DFT results

With WC, we obtain for Cl₅Na₂Sc in P4/mmm, tetragonal (remark: doubtful) a hole effective mass (harmonic mean over directions) of 1.367 m_e.
With HSE06, we obtain for HgLiRbTe in F4̄3m, cubic a density of 5.346 g/cm^3, an average nearest-neighbor distance ⟨d_NN⟩ of 3.488 Å, a lattice parameter along the a axis of 8.055 Å and a ⟨d_NN⟩ (Li site, 8-fold coordination) of 3.488 Å.
Calculations on C₃Nb₃Ta₂Ti in R3, rhombohedral with r2SCAN+SOC yield an E_form of -0.69 eV per atom.
With r2SCAN, we obtain for BaPtInSn2 in Imm2 (+0.8% biaxial strain in the (001) plane) an average volume per atom of 27.3 Å³/atom.
With GW (G0W0@HSE06), we obtain for Sc2AlN3 in P-3m1 (-1% biaxial strain in the (0001) plane) a calculated minimum direct band gap of 3.271 eV.
Calculations on AgNi₂PdSn₂ in Cmmm, orthorhombic (+2.4% biaxial (100) strain at constant perpendicular cell length) with PBEsol yield a wavenumber of the lowest-lying optical phonon at the Brillouin zone centre (negative if imaginary) of 34.64 cm^-1.
Calculations on CsS₄TlY₂ in P6̄m2, hexagonal with HSE06 yield an E_form of -1.87 eV per atom.
With HSE06, we obtain for BIn₂NP₂ in Cm, monoclinic a calculated minimum direct band gap of 0.649 eV.
With MACE-MPA-0 (machine-learned potential), we obtain for Ag₂SrZn in R3m, rhombohedral a c44 of 12.54 GPa, a ν_VRH of 0.316, a speed of sound (longitudinal, polycrystalline) of 2.927 km s⁻¹, a polycrystalline transverse sound velocity of 1.520 km s⁻¹ and an elastic Debye temperature θ_D of 173.1 K.
With PET-OMat-S (machine-learned potential), we obtain for zinc-blende gallium(III) antimonide in F4̄3m, cubic (pressure: 3 GPa) (remark: without LO-TO splitting) a highest optical phonon frequency at Γ of 228 cm^-1. Measurements on GaSb (zinc blende, F-43m) at ambient pressure find a highest zone-centre phonon of 225.6 cm⁻¹ (Raman scattering).
Calculations on Mg3BN3 in P4/mmm with r2SCAN yield an E_form of -0.99 eV per atom.
With r2SCAN, we obtain for Cu10SnGe in C2/m an avg. distance from Ge to its 12 NNs of 2.610 Å and an avg. distance from Sn to its 12 NNs of 2.665 Å.
Calculations on OPt₄S₂SeTe₄ in Cm, monoclinic with HSE06 yield a calculated band gap E_g of 0.00 eV.
With PBEsol, we obtain for Ba₂PtSe in R3̄m, rhombohedral a bulk modulus B_0 of 42 GPa.
With HSEsol, we obtain for fcc calcium metal (under uniaxial strain of -1.5% in the [111] direction) a density of states within about 0.2 eV of the Fermi energy of 0.954 states/eV per atom and a mean magnitude of the group velocity on the Fermi surface of 5.520 10⁵ m/s.
Calculations on Pb5Se4Te in R-3m (at 8 GPa) with HISS yield a calculated band gap E_g of 0.46 eV.
Calculations on AsLuO₈VY in I4̄m2, tetragonal with PBEsol yield a static relative permittivity of 10.9.
With HSE06, we obtain for BiNb₆Sn in Pm3̄, cubic a bulk modulus B_0 of 177 GPa.
With PBEsol, we obtain for B₂CaHfO₆ in R3̄c, rhombohedral ((0001) in-plane biaxial strain of -1.2%) an average volume per atom of 11.1 Å³/atom.
With PBEsol, we obtain for AsIn₂Sc₄Te in Cmmm, orthorhombic a wavenumber of the lowest-lying optical phonon at the Brillouin zone centre (negative if imaginary) of 54.99 cm^-1.
Calculations on BaCuBiTe3 in P21/m with PBEsol yield an E_form of -0.68 eV per atom.
Calculations on AlCuHg₂Se₄ in I4̄2m, tetragonal with r2SCAN yield a density of 6.623 g/cm^3, an average nearest-neighbor distance ⟨d_NN⟩ of 2.483 Å, a lattice parameter along the a axis of 5.828 Å, a cell parameter along the c axis of 11.92 Å and a ⟨d_NN⟩ (Hg site, 4-fold coordination) of 2.670 Å.
With RPA@r2SCAN, we obtain for MoNiTa₂ in P4/mmm, tetragonal an E_form of -0.13 eV per atom.
With r2SCAN, we obtain for Ag₃Pd in I4/mmm, tetragonal a density of states within about 0.2 eV of the Fermi energy of 0.261 states/eV per atom and a mean magnitude of the group velocity on the Fermi surface of 11.21 10⁵ m/s.
Calculations on Co₄Fe in R3̄m, rhombohedral with HSE06 yield a magnetic moment per atom of 2.22 μB/atom. As measured, Fe0.2Co0.8 (alloy) has a saturation moment per atom of 1.95 μB.
With HSE06, we obtain for BiO₆ScSr₂ in R3̄, rhombohedral (remark: without LO-TO splitting) a highest optical phonon frequency at Γ of 732 cm^-1.
Calculations on Li₇O₆Ta in R3, rhombohedral (uniaxially strained by +2.4% along [0001], zero transverse strain) with r2SCAN50+SOC yield a calculated band gap E_g of 9.42 eV.
Calculations on CaAl2Sb2 in R-3m (on the lattice of CaAl2As2) with rSCAN (remark: doubtful: the gap is so narrow that the bands may be crossed or inverted) yield a calculated minimum direct band gap of 1.499 eV.
With PET-MAD-S 1.6 (machine-learned potential), we obtain for Cu₂Sr in I4₁/amd, tetragonal an average volume per atom of 21.7 Å³/atom.
With PBEsol, we obtain for MgIrZn in Amm2 a ρ(300 K) of 9.3 μΩ cm.
With HSE06, we obtain for SrGaB2O6 in R-3 (+1% biaxial strain in the (0001) plane) a density of states within about 0.2 eV of the Fermi energy of 0.589 states/eV per atom, a strain-induced change in total energy of 1.621 meV per atom and a mean in-plane stress σ_∥ (positive = tensile) of 2.105 GPa.
Calculations on ordered RbMg₀.₅Cd₀.₅As in P4̄m2, tetragonal with PBEsol yield an elastic Debye temperature θ_D of 208.4 K.